DFT results

CdZnP4 [P21/c]
functional: DFT (r2SCAN)
bulk modulus: 68 GPa

LiSrAlN2 [P21/c, No. 14]
functional: DD-RSH-CAM with spin-orbit coupling
calculated band gap: 4.1 eV

Ca16La7Sb8AsO48 [P1, No. 1]
functional: r²SCANh
density: 5.14 g/cm³
energy above competing phases: 76 meV/atom

Sn3O4F4 [Pbcn, No. 60]
functional: r²SCAN+rVV10
shear modulus: 43 GPa
Young's modulus: 106 GPa

LiCa7Mg16F48 [C2, No. 5]
functional: DFT (r2SCAN)
density: 2.85 g/cm³
energy above competing phases: 59 meV/atom
cohesive energy: 5.02 eV/atom

AlW3N6 [P63/mcm, No. 193], (0001) slab
functional: DFT (r2SCAN)
work function: 4.8 eV

Ti2Co3Si [R-3m, No. 166]
functional: DFT (r2SCAN)
formation energy: -0.5 eV/atom

Pt4GeAs7 [R3, No. 146], (10-11) slab
functional: the study of adsorption in HSE06 (starting from r²SCAN's structures)
remark: on one of two sides that nearly tie
adsorption energy of H by HSE06: -0.51 eV
adsorption energy of S by HSE06: 0.00 eV
adsorption energy of H less that of S by HSE06: -0.51 eV

Ba4Cu3O6(O2) [R3m, No. 160]
functional: r²SCAN+U
density: 6.15 g/cm³
energy above competing phases: 64 meV/atom

KSm2AsS2 [P-3m1, No. 164]
functional: hybrid DFT (HSE06)
remark: 4f levels left out
calculated least direct gap: 2.04 eV
calculated band gap with spin-orbit coupling: 1.12 eV

ScTi2TaN4 [I4/mmm, No. 139]
functional: DFT (r2SCAN)
volume: 10 Å³/atom

LiBaLaWO6 [P31c, No. 159]
functional: hybrid DFT (HSE06)
net magnetic moment: 0.0 μB/atom

tetradymite Bi2Te2S
functional: hybrid DFT (HSE06)
calculated least direct gap: 0.66 eV
calculated band gap with spin-orbit coupling: 0.31 eV
experimental value: band gap = 0.22 eV (polycrystal, from the Seebeck coefficient against temperature)

BaSn2Bi [P4/mmm, No. 123]
functional: r²SCAN+rVV10
net magnetic moment: 0.0 μB/atom

ThFeGaH2 [P63/mmc, No. 194]
functional: DFT (r2SCAN)
volume: 13 Å³/atom

Ga2Ge2AsTe [P-3m1, No. 164]
functional: G0W0 with spin-orbit coupling
calculated band gap: 0.7 eV

ZrMoN2 [P63/mmc, No. 194]
functional: DFT (r2SCAN)
density: 8.20 g/cm³
energy above competing phases: 343 meV/atom
cohesive energy: 6.16 eV/atom
states at Fermi level: 0.26 per eV per atom

ordered In0.5Al0.5O [R-3m, No. 166]
functional: r²SCAN+rVV10
formation energy: -2.4 eV/atom

LiSr5GdMg5O12 [P21/m, No. 11]
functional: HSEsol
calculated band gap: 4.6 eV

ordered In0.2Al0.8 [R-3m, No. 166]
functional: DFT (r2SCAN)
bulk modulus: 70 GPa

InTi6O4N4 [P21/m]
functional: DFT (r2SCAN)
calculated band gap: 0.0 eV

B3 magnesium sulfide
functional: r²SCAN, without spin-orbit coupling, over all directions
mean electron effective mass: 0.29 m_e

Sc2Ir2O7 [Fd-3m, No. 227], (1 1 1) slab
functional: RPBE
adsorption energy of OH by RPBE: -0.10 eV
adsorption energy of OOH by RPBE: 2.89 eV
adsorption energy of OH less that of OOH by RPBE: -2.99 eV

K3Nb14Bi4 [P4/mmm, No. 123], spin-paired calculation
functional: r²SCAN+rVV10
formation energy: -0.1 eV/atom